Computed values

When the RbTlTe(010) surface (Pnma, no. 62) (10.2-Å-thick slab) is calculated with BLYP+D3(BJ), the electron affinity is 1.91 eV.
We ran HSE06@PBE on the (100) surface of CdHgS2 (Pmn21) (12.7 Å film) and found that its electron affinity is 4.42 eV.
When the zinc-blende AlAs(110) surface (F-43m, no. 216) (10.1-Å-thick slab) is calculated with DFT-LDA, the electron affinity is 4.76 eV. Experiment gives AlAs (F-43m) an electron affinity of 3.5 eV (approximate value).
We ran vdW-DF-cx on the B2NP(11-20) surface (R3m, no. 160) (7.2-Å-thick slab) and found that its electron affinity is 4.89 eV.
We ran DFT (PBE) on the hexagonal-diamond Ge(11-20) surface (P63/mmc, no. 194) (H-passivated thin film, t = 6.0 Å) and found that its electron affinity is 2.74 eV.
When the (001) surface of Al4GeO8 (C2/m) (7.6 Å film) is calculated with HSE06@PBE, the electron affinity is 4.18 eV.
We ran DFT-LDA on the monoclinic HfO2(001) surface (P21/c, no. 14) (7.8-Å-thick slab) (remark: doubtful: the cells may differ in a second way, such as a distortion that only some of them made, so their differences needn't come from the stated change) and found that its electron affinity is 3.47 eV. In experiments on HfO2 (phase not stated), the electron affinity is 2.7 eV.
We ran DFT-LDA on the α-cristobalite SiO2(001) surface (P41212, no. 92) (8.6-Å-thick slab) and found that its electron affinity is 4.48 eV. In experiments on SiO2 (phase not stated), the electron affinity is 0.9 eV.
We ran r2SCAN meta-GGA on the alpha-quartz GeO2(0001) surface (P3221, no. 154) (9.5-Å-thick slab) and found that its electron affinity is 4.48 eV.
We ran DFT (PBEsol) on the PbCdTe2(11-20) surface (R-3m, no. 166) (8.8-Å-thick slab) and found that its electron affinity is 4.25 eV.
We ran r2SCAN+rVV10 on the rutile TiO2(100) surface (P42/mnm, no. 136) (11.5-Å-thick slab) and found that its electron affinity is 5.53 eV. Experiment gives TiO2 (rutile, P42/mnm) an electron affinity of 3.9 eV (approximate).
When the (11-20) surface of La2GaAlO6 (R-3) (8.1 Å film) is calculated with DFT-LDA, the electron affinity is 3.28 eV.
We ran RPBE on an ultrathin sheet of Zr2TiSe6 and found that its electron affinity is 5.16 eV.
We ran DFT (PBE) on the ordered Ge0.5Si0.5O2(001) surface (P21/c, no. 14) (9.4-Å-thick slab) and found that its electron affinity is 4.48 eV.
When the (110) surface of α-Sn (Fd-3m) (7.1 Å film, hydrogen-capped) is calculated with r2SCAN meta-GGA, the electron affinity is 3.74 eV.
When the (11-20) surface of Mg2Cl3Br (P-6m2) (4.3 Å film) is calculated with PBE+D3(BJ), the electron affinity is 3.37 eV.
We ran DFT (PBE) on the ordered In0.5Al0.5P0.5As0.5(010) surface (Pm, no. 6) (18.4-Å-thick slab) and found that its electron affinity is 4.10 eV.
When the rock-salt RbCl(001) surface (Fm-3m, no. 225) (16.3-Å-thick slab) is calculated with r2SCAN+D3(BJ), the electron affinity is 0.79 eV. As measured, RbCl (Fm-3m) has an electron affinity of 0.5 eV (film, photoelectric yield with synchrotron radiation).
When the ZnTlGaO4(11-20) surface (R3m, no. 160) (6.8-Å-thick slab) is calculated with DFT (PBEsol), the electron affinity is 5.40 eV.
We ran DFT (PBE) on the SrCu2O3(100) surface (Cmmm, no. 65) (8.0-Å-thick slab) and found that its electron affinity is 4.25 eV.
We ran DFT (PBE) on the (010) surface of M-type LuTaO4 (C2/c) (10.9 Å film) and found that its electron affinity is 3.54 eV.
We ran r2SCAN meta-GGA on the (010) surface of TaNbAsP (Pc) (14.3 Å film) and found that its electron affinity is 4.11 eV.
When the (001) surface of LuNbO4 (P2/c) (7.8 Å film) is calculated with DFT (PBEsol), the electron affinity is 3.80 eV.
We ran HSE06 hybrid DFT on the ordered Cd0.5Hg0.5S0.5Te0.5(11-20) surface (P3m1, no. 156) (8.7-Å-thick slab) and found that its electron affinity is 4.01 eV.
When the AgAlTe2(11-20) surface (P3m1, no. 156) (6.6-Å-thick slab) is calculated with DFT (PBE), the electron affinity is 4.61 eV.
We ran DFT (PBEsol) on the chalcopyrite MgSiN2(110) surface (9.8-Å-thick slab) and found that its electron affinity is 2.79 eV.
We ran r2SCAN meta-GGA on the Ga2AlP2As(11-20) surface (P3m1, no. 156) (7.9-Å-thick slab) and found that its electron affinity is 4.10 eV.
We ran rev-vdW-DF2 on a sheet of alpha-SnSe (Pnma) (3 layers) and found that its electron affinity is 3.80 eV. As measured, SnSe (orthorhombic (GeS-type, Pnma)) has an electron affinity of 4.03 eV ((100) face, photoemission plus optical absorption).
We ran DFT (PBEsol) on the wurtzite CuI(10-10) surface (P63mc, no. 186) (7.3-Å-thick slab) and found that its electron affinity is 3.06 eV. In the lab, CuI (F-43m) shows an electron affinity of 2.1 eV.
When the (10-10) surface of wurtzite ZnO (P63mc) (11.4 Å film) is calculated with vdW-DF-cx, the electron affinity is 5.06 eV. When it is measured, the electron affinity is 4.6 eV ((10-10) face).
When the TiVO4(100) surface (Pmn21, no. 31) (3.7-Å-thick slab) is calculated with PBE+U (remark: doubtful: the result may owe much to the strain of another method's geometry), the electron affinity is 4.30 eV.
When the SnGeSi(110) surface (C2/m, no. 12) (H-passivated thin film, t = 7.9 Å) is calculated with HSE06 hybrid DFT, the electron affinity is 3.05 eV.